* L12 uranium trialuminide, under uniaxial strain of +0.75% in the [001] direction: r2SCAN (remark: not the ground state) cell volume per atom 19.8 Å³ per atom [experiment: unstrained UAl3 (Pm-3m): volume = 19.23 Å³/atom (diffraction)]
* cubic cesium hexafluoroiridate(IV) [Fm3̄m], +2% biaxial strain parallel to (111): PBEsol cell volume per atom 20.5 Å³ per atom [experiment: unstrained Cs2IrF6 (P-3m1): volume = 18.78 Å³/atom (296 K, diffraction)]
* cubic Ge1 Pt1 Sr1 [P2₁3]: PBEsol cell volume per atom 23.8 Å³ per atom
* trigonal C4 Ta1 Ti2 V3 [P3̄m1], under an applied pressure of 4 GPa: r2SCAN+rVV10 cell volume per atom 11.3 Å³ per atom
* rhombohedral Hf7 Ni6 [R3̄m]: PBEsol cell volume per atom 15.6 Å³ per atom
* cubic Ca3 Ir1 O6 [Fm3̄m]: SCAN cell volume per atom 13.3 Å³ per atom
* monoclinic Se4 V2 Zn1 [C2/m]: PBEsol cell volume per atom 17.8 Å³ per atom
* tetragonal Cu1 In1 Sn1 [P4mm], under an applied pressure of 4 GPa: PET-OMAD-S (machine-learned potential) cell volume per atom 19.2 Å³ per atom
* orthorhombic Mo2 Nb1 Rh2 W1 [Imm2]: HSEsol cell volume per atom 15.2 Å³ per atom
* hexagonal palladium(II) selenide [P6₃mc]: LDA cell volume per atom 20.6 Å³ per atom [experiment: PdSe (P42/mbc): volume = 19.50 Å³/atom (153 K, diffraction)]
* rhombohedral Ir3 Pb4 [R3̄m]: optPBE-vdW cell volume per atom 23.6 Å³ per atom
* hexagonal C1 Ga2 Mo2 [P6₃/mmc]: PET-OMAD-S (machine-learned potential) cell volume per atom 14.2 Å³ per atom
* tetragonal Cu1 Ni1 Ru4 Ta2 [P4/mmm]: PBEsol cell volume per atom 13.7 Å³ per atom
* Al6Se5S [P3m1], at 2 GPa: rev-vdW-DF2 cell volume per atom 23.1 Å³ per atom
* orthorhombic C1 Mn2 [Pnnm], under uniaxial strain of +0.8% in the [010] direction: SCAN (remark: doubtful) cell volume per atom 10.4 Å³ per atom
* RuCoAg2Al6 [P3m1], -3.6% biaxial strain in the (10-10) plane: HSE06 cell volume per atom 15.1 Å³ per atom
* tetragonal Al1 Ge1 Mn2 Rh2 Ti2 [P4̄m2]: PBEsol cell volume per atom 13.0 Å³ per atom
* BaCaNH [P63mc]: r2SCAN cell volume per atom 19.3 Å³ per atom
* monoclinic N4 Ti3 V2 [C2/m], under an applied pressure of 16 GPa: r2SCAN cell volume per atom 9.4 Å³ per atom
* orthorhombic B1 P1 Ru2 Y1 [Cmcm]: AM05 cell volume per atom 14.7 Å³ per atom
* tetragonal F5 Fe1 Rb2 [P4/mmm], under uniaxial strain of +3% in the [001] direction: PET-OMat-S (machine-learned potential) cell volume per atom 20.5 Å³ per atom [experiment: unstrained F5 Fe1 Rb2 (Pnma): volume = 16.48 Å³/atom (diffraction)]
* C7Br5N [Pc]: rVV10 cell volume per atom 20.1 Å³ per atom
* rhombohedral Al1 As3 Ga4 N2 [R3m], +1% biaxial strain parallel to (0001): PBEsol cell volume per atom 17.9 Å³ per atom
* cubic Au3 Co1 [Pm3̄m]: r2SCAN (remark: not the ground state) cell volume per atom 16.4 Å³ per atom
* tetragonal Co3 Pd5 [P4/mmm]: EAM (force field) cell volume per atom 13.6 Å³ per atom
* FePd2Ni6 [C2/m]: PET-OMat-S (machine-learned potential) cell volume per atom 12.0 Å³ per atom
* monoclinic C₆H₁₀Br₂N₂Pt [P2₁/c]: PET-MAD-S 1.6+D3(BJ) (machine-learned potential) cell volume per atom 11.6 Å³ per atom [experiment: volume = 12.18 Å³/atom (190 K, diffraction)]
* hexagonal B2 Cl3 I3 [P6̄], under an applied pressure of 1 GPa: r2SCAN+D3(BJ) cell volume per atom 31.1 Å³ per atom
* Zr4C2AsSe [P-6m2]: PBEsol cell volume per atom 16.0 Å³ per atom
* cubic Co1 Pt7 [Fm3̄m]: PBEsol cell volume per atom 14.6 Å³ per atom
* rhombohedral Cu7 S5 Se1 Te1 [R3m], under an applied pressure of 9 GPa: PET-MAD-S 1.6 (machine-learned potential) cell volume per atom 17.0 Å³ per atom
* cubic Cs1 N2 Sb1 [Fd3̄m]: PET-OMat-S (machine-learned potential) cell volume per atom 23.2 Å³ per atom